| Compound | Space group | System | lab value | Theory | Remark | Result |
|---|---|---|---|---|---|---|
| MgZnSe2 | P4/mmm, no. 123 | +6.75% [110]/[001] shear strain | - | GGA-PBE | - | average nearest-neighbor distance ⟨dNN⟩ 2.721 Å; shortest Zn nearest-neighbour distance 2.721 Å; longest Zn–X distance (X = first-shell neighbor) 2.725 Å |
| δ-molybdenum mononitride | P63mc, no. 186 | uniaxially strained by -4.5% along [0001] | unstrained MoN (P63mc): volume = 10.01 Å³/atom (diffraction) | PET-OMAD-S (machine-learned potential) | - | mean atomic volume 10 Å³ per atom |
| SrLa | P-6m2, no. 187 | - | - | AM05 | - | mean atomic volume 42 Å³ per atom |
| Mn2Sb2O5 | P-3m1, no. 164 | at a pressure of 1.5 GPa | - | optB88-vdW | - | magnetic moment 1.1 Bohr magnetons per atom |
| orthorhombic barium iodide | Pnma, no. 62 | ε_biax = +4.5% in the (001) plane | - | MACE-MPA-0 (machine-learned potential) | - | lowest optical phonon frequency at Γ (imaginary shown as negative) 12.52 cm⁻¹ |
| Na5FBr4 | I4/mmm | - | - | SevenNet-0 (machine-learned potential) | - | E_form -1.8 eV atom⁻¹ |
| K2BiSbO6 | R3, no. 146 | ε_biax = -4.5% in the (10-10) plane | - | PBE0@PBE | - | calculated lowest direct bandgap 3.722 eV |
| LiBiO2 | P-6m2 | - | LiBiO2 (Ibam): volume = 14.51 Å³/atom (diffraction) | PBE+D3(BJ) | doubtful | mean atomic volume 16 Å³ per atom |
| Sn3PbSe2Te2 | I4/mmm, no. 139 | ε_biax = +1.5% in the (001) plane | - | LDA | - | cell length a 6.188 Å; calculated density 6.949 g/cm^3; longest Se–X distance (X = first-shell neighbor) 3.094 Å; lattice strain perpendicular to the (001) planes -0.131 % |
| ScAl3O6 | R3, no. 146 | uniaxially strained by +2.4% along [0001] | - | MACE-MPA-0 (machine-learned potential) | - | energy relative to the unstrained structure 4.823 meV/atom; longitudinal stress in uniaxial tension (+) or compression (−) 6.868 GPa |
| LaAgZnAs2 | P3m1 | - | - | GGA-PBEsol | without LO-TO splitting | highest Γ-point phonon frequency 194 cm⁻¹ |
| Al5BN6 | R3, no. 146 | ε_biax = +1% in the (0001) plane | - | PBE0@PBE | - | calculated lowest direct bandgap 6.244 eV |
| indium nitride (InN) | - | at a pressure of 4.5 GPa | InN (P63mc) at ambient pressure: band gap = 0.7 eV (300 K, direct) | PBE+D3(BJ) | - | calculated energy band gap 0.0 eV |
| Ge3Sn3N8 | R-3m | +1% biaxial strain in the (11-20) plane | - | HSE06@PBE | - | calculated lowest direct bandgap 1.495 eV |
| CaFeF4 | I4/mcm | +2.4% biaxial strain in the (001) plane | - | GGA-PBEsol | - | mean atomic volume 13 Å³ per atom |
| Y3SbTe6 | - | 2D sheet | - | GGA-PBEsol | doubtful | VBM depth below vacuum 5.9 eV |